DFT results

compound	space group	system	observed	theory	remark	valence band maximum below the vacuum level [eV]
Pb3S2Se	I4/mmm	(110) surface, 11.9 Å film	-	DFT-LDA	-	4.66
wulfenite (PbMoO4)	I41/a	(001) surface, 12.0 Å film	-	GGA-PBEsol	-	6.99
LiBO2	P21/c	(010) surface, 10.9 Å film	-	r²SCAN	-	6.73
InS	P63/mmc	sheet, 2 layers	-	PBE+D3(BJ)	-	6.13
ordered InSe₀.₅S₀.₅ (100) surface	Pmn2₁	8.2 Å thin film	-	PBE+D3(BJ)	-	5.70
ordered W₀.₅Mo₀.₅Se₂	Pmmn	sheet, 1L	-	WC	-	5.24
B2NP	R3m	(11-20) surface, 7.2 Å film	-	HSE	-	5.46
In₂Ga₄SeS₅	Cm	sheet, 1L	-	PBEsol+D3(BJ)	doubtful	6.02
marcasite-type FeSe2	Pnnm	(010) surface, 8.7 Å film	-	HSEsol	doubtful	5.58
3R-MoS2	R3m	sheet, 5 layers	MoS2 (2H monolayer, P63/mmc): ionisation energy = 6.02 eV (monolayer, UPS)	HSE06@PBE	doubtful	5.46
In3AsSb2	P3m1	(11-20) surface, 4.5 Å film	-	GGA-PBEsol	-	4.91
YAl₃N₄ (100) surface	C2/m	4.9 Å thin film	-	GGA-PBEsol	-	3.56
LiBaBi (101̄0) surface	P6̄2m	7.3 Å thin film	-	DFT-LDA	-	2.95
beta-Ge3N4	P63/m	(0001) surface, 6.2 Å film	-	DFT-LDA	-	6.53
alpha-cristobalite SiO₂ (001) surface	P4₁2₁2	7.0 Å thin film	SiO2 (amorphous): ionisation energy = 9.4 eV	PBE+D3	-	8.06
CsRbSe (100) surface	P4/nmm	8.6 Å thin film	-	HSE06@PBE	-	3.85